Computed values

When Li2TaNbO6 (C2/m) is calculated with DFT (PBE), the formation energy per atom is -2.63 eV/atom.

We ran DFT (PBEsol) on NiPt2CoSi4 (No. 6) ((010) biaxial strain, ε = -3%) and found that its cell volume per atom is 12.9 Å³ per atom.

When Tl2MgN2 (No. 166) is calculated with DFT (PBE), the density is 9.456 g/cc, the avg. NN distance rNN is 2.346 Å, the lattice parameter a is 3.432 Å, the unit cell dimension c is 23.81 Å and the ⟨d⟩ from the Tl site to its 3 NNs is 2.357 Å.

We ran EAM (force field) on TiTa2Al9 (Fmmm) (+1% biaxial strain in the (001) plane) and found that its E_strained − E_unstrained is 1.548 meV atom⁻¹ and its mean in-plane stress (negative in compression) is 1.421 GPa.

We ran MACE-MPA-0 (machine-learned potential) on vacancy-ordered double perovskite SnRb2Cl6 (-1.5% uniaxial strain parallel to [110]) and found that its cell volume per atom is 31.3 Å³ per atom. When unstrained SnRb2Cl6 (Fm-3m) is measured, the volume is 28.94 Å³/atom (diffraction).

We ran DFT-LDA on an ultrathin sheet of GeSe (isotropic in-plane strain of +0.75%) and found that its lowest ω_opt(Γ) (< 0 if imaginary) is 23.99 cm⁻¹.

When ScAgO3 (P63cm) (at 2 GPa) is calculated with DFT (PBE), the cell volume per atom is 12.4 Å³ per atom.

When face-centered cubic Co is calculated with DFT (PBE), the lattice parameter a is 3.519 Å, the density is 8.983 g/cc and the avg. NN distance rNN is 2.488 Å. Experiment gives it a = 3.545 Å (fcc, bulk) and a density of 8.8 g/cm³ (fcc, 298 K).

When Hf4CN3 (Cmmm) (-1.5% uniaxial strain along [100]) is calculated with DFT (PBEsol), the maximum distance from Hf to its first-shell neighbors is 2.281 Å and the average transverse strain is 0.359 %.

When SiC3O8 (No. 5) is calculated with DFT-LDA (remark: doubtful: it includes the strain energy of another functional's geometry), the formation energy per atom is -1.59 eV/atom.

When ordered Sc0.5Al0.5N (No. 156) is calculated with HSEsol, the calculated smallest valence-to-conduction band gap at the same k-point is 4.547 eV.

When Pb3BeS3Se (No. 160) is calculated with DFT (PBEsol), the hole effective mass (harmonic mean over directions) is 0.576 m0.